Simulation summary

tetragonal FeIr2Ni (P4/mmm, No. 123) by DFT-PBE (remark: not the ground state) => volume 13.0 Å³ per atom
hexagonal ZrCo6Ge3Si3 (P-6m2, No. 187) by PET-OMAD-S (machine-learned potential) => volume 12.2 Å³ per atom
cubic perovskite PTO by DFT-PBEsol => volume 12.1 Å³ per atom [observed: PbTiO3 (P4mm): volume = 12.63 Å³/atom (diffraction)]
trigonal Ru2Ni (P-3m1, No. 164) by DFT-PBE => volume 13.0 Å³ per atom
A15 Nb3Pt by PET-OMat-S (machine-learned potential) => volume 17.6 Å³ per atom [observed: volume = 16.96 Å³/atom (diffraction)]
orthorhombic titanium monosilicide (Cmmm, No. 65), ε_biax = +1% in the (010) plane by DFT (r2SCAN) => volume 14.5 Å³ per atom
cubic InAlSb2 (F-43m, No. 216) by PBE+D3(BJ) => volume 32.3 Å³ per atom
tetragonal Nb4VN5 (I4/mmm, No. 139) by MACE-MPA-0 (machine-learned potential) => volume 10.6 Å³ per atom
zinc-blende cadmium telluride, -0.5% uniaxial deformation along [111] by DFT-PBEsol => volume 34.2 Å³ per atom [observed: unstrained CdTe (F-43m): volume = 34.01 Å³/atom (diffraction)]
sinoite (disilicon dinitride oxide) by PET-OMAD-S+D3(BJ) (machine-learned potential) => volume 11.8 Å³ per atom [observed: volume = 11.81 Å³/atom (diffraction)]
theta-Al2O3 (C2/m) by DFT (r2SCAN) => volume 9.4 Å³ per atom [observed: volume = 9.37 Å³/atom (diffraction)]
In3GaAl2N6 (P3m1) by PET-OMat-S (machine-learned potential) => volume 13.5 Å³ per atom
LiSi2 (P-3m1) by RPBE => volume 19.1 Å³ per atom
hexagonal InAl2N3 (P63mc, No. 186) by DFT-PBEsol => volume 12.1 Å³ per atom
Ge3Si2C (Cm) by PET-OMAD-S (machine-learned potential) => volume 18.9 Å³ per atom
tetragonal TiNbCoAl5 (P4/mmm, No. 123) by DFT-PBE => volume 15.2 Å³ per atom
tetragonal PbGe (I-4m2, No. 119) by DFT-PBEsol => volume 24.8 Å³ per atom
TiTaRu4 (F-43m) by DFT-PBE => volume 15.4 Å³ per atom
AlBNP (Cm), +1% uniaxial strain along [001] by PET-OMAD-S (machine-learned potential) => volume 11.8 Å³ per atom
tetragonal Zn2MgWO6 (I4/m, No. 87) by PET-MAD-S 1.6 (machine-learned potential) => volume 10.8 Å³ per atom
MgAgAs-type LuNiSb by DFT (LDA) => volume 18.9 Å³ per atom [observed: volume = 20.04 Å³/atom (diffraction)]
orthorhombic LaSO (Cmce, No. 64), -0.75% uniaxial deformation along [100] by DFT-PBEsol => volume 18.8 Å³ per atom [observed: unstrained LaSO (Cmce): volume = 19.43 Å³/atom (diffraction)]
rhombohedral SnGe6Si (R3m, No. 160), ε_biax = +2% in the (11-20) plane by PET-OMAD-S (machine-learned potential) => volume 24.6 Å³ per atom
trigonal W3NbS7Se (P3m1, No. 156) by GFN1-xTB (tight binding) => volume 17.1 Å³ per atom
wurtzite boron phosphide (P63mc, No. 186), ε_biax = -2% in the (0001) plane by DFT-PBE => volume 11.3 Å³ per atom [observed: unstrained BP (F-43m): volume = 11.68 Å³/atom (diffraction)]
trigonal WMo2 (P-3m1, No. 164) by DFT-PBEsol => volume 15.9 Å³ per atom
monoclinic Sb2RuAlO6 (C2/m, No. 12) by PET-OMat-S (machine-learned potential) => volume 12.2 Å³ per atom
Ru2NiSi6 (P-3m1) by PET-OMat-S (machine-learned potential) => volume 14.7 Å³ per atom
alpha-manganese dioxide, AFM stacking of FM (001) layers by DFT (r2SCAN) => volume 11.2 Å³ per atom [observed: MnO2 (I4/m): volume = 11.43 Å³/atom (diffraction)]
cubic cesium fluorosilicate (Fm-3m, No. 225) by r2SCAN+D3(BJ) => volume 19.1 Å³ per atom [observed: volume = 19.52 Å³/atom (diffraction)]
SiGe (R3m) by GFN1-xTB (tight binding) => volume 23.1 Å³ per atom
monoclinic Mo2SSe2Te (Pm, No. 6), -1% uniaxial deformation along [010] by r2SCAN+D3(BJ) => volume 20.9 Å³ per atom